{"compound": "cubic CoNi3S4", "space_group": "P-43m, #215", "method": "DFT-PBEsol", "B0 [GPa]": 61}
{"compound": "rhombohedral ordered In0.8Ga0.2Sb0.6As0.4", "space_group": "R3m, #160", "method": "DFT-PBEsol", "density of electronic states g(E) within roughly 0.2 eV on either side of the Fermi level [states/eV per atom]": 0.041}
{"compound": "tetragonal AgAuCu", "space_group": "I4mm, #107", "method": "AM05", "basal-plane resistivity scaling figure of merit (ρ0λ) [10⁻¹⁶ Ω m²]": 7.828, "c-axis resistivity scaling figure of merit (ρ0λ) [10⁻¹⁶ Ω m²]": 9.189}
{"compound": "monoclinic BeBr3Cs", "space_group": "C2/m, #12", "method": "optPBE-vdW", "remark": "doubtful", "direction-averaged hole mass mh (harmonic mean) [m_e]": 3.082}
{"compound": "monoclinic ordered Sr0.5Ca0.5Se2", "space_group": "C2, #5", "method": "OFR2", "excess enthalpy over a mechanical mixture of C2/c SrSe2 and C2/c CaSe2 [meV atom⁻¹]": 1.965}
{"compound": "triclinic Lu5O12TlW", "space_group": "P1, #1", "method": "PET-OMAD-S (machine-learned potential)", "cell volume per atom [A^3/atom]": 13.0}
{"compound": "rhombohedral Sc6Se12Te", "space_group": "R-3, #148", "method": "HSE03", "calculated Eg [eV]": 0.00}
{"compound": "triclinic ordered BaSrTiTe1.5Se2.5", "space_group": "P1, #1", "method": "DFT-r2SCAN", "remark": "doubtful: the cell and its end members may not have kept one structure", "excess enthalpy over a mechanical mixture of P21/m BaSrTiSe4 and P21/m BaSrTiTe4 [meV atom⁻¹]": 15.01}
{"compound": "monoclinic ordered InSb0.6As0.4", "space_group": "C2, #5", "method": "DFT-r2SCAN", "formation energy from the elements [eV/atom]": -0.29}
{"compound": "tetragonal Ba2GaO4", "space_group": "I4/mmm, #139", "method": "SevenNet-0 (machine-learned potential)", "formation energy from the elements [eV/atom]": -2.18}
{"compound": "monoclinic ordered Ga0.2Sc0.4Al0.4N", "space_group": "C2, #5", "method": "DFT (LDA)", "remark": "doubtful: it includes the strain energy of another functional's geometry", "excess enthalpy over a mechanical mixture of I-4 GaAl4N5 and I-4 GaSc4N5 [meV atom⁻¹]": 43.42}
{"compound": "orthorhombic Ir2La2Ni", "space_group": "Immm, #71", "method": "DFT-PBEsol", "B0 [GPa]": 125}
{"compound": "tetragonal ordered CuIn0.5Ga0.5Te2", "space_group": "I-42m, #121", "system": "ε_biax = +1.5% in the (001) plane, all other strains zero", "method": "r2SCAN+D3(BJ)-ATM+SOC", "remark": "doubtful: the gap is so narrow that the bands may be crossed or inverted", "calculated Eg [eV]": 0.06, "experiment": "CuIn0.5Ga0.5Te2 (alloy, I-42d): band gap = 1.27 eV (film, optical absorption)"}
{"compound": "tetragonal Ag3CaMg2", "space_group": "P4/mmm, #123", "method": "MACE-MPA-0 (machine-learned potential)", "cell volume per atom [A^3/atom]": 20.8}
{"compound": "KScS2", "space_group": "R-3m", "method": "SevenNet-0+D3(BJ) (machine-learned potential)", "formation energy from the elements [eV/atom]": -1.93}
{"compound": "trigonal Bi2I2STe", "space_group": "P3m1, #156", "method": "DFT (LDA)", "cell volume per atom [A^3/atom]": 33.5}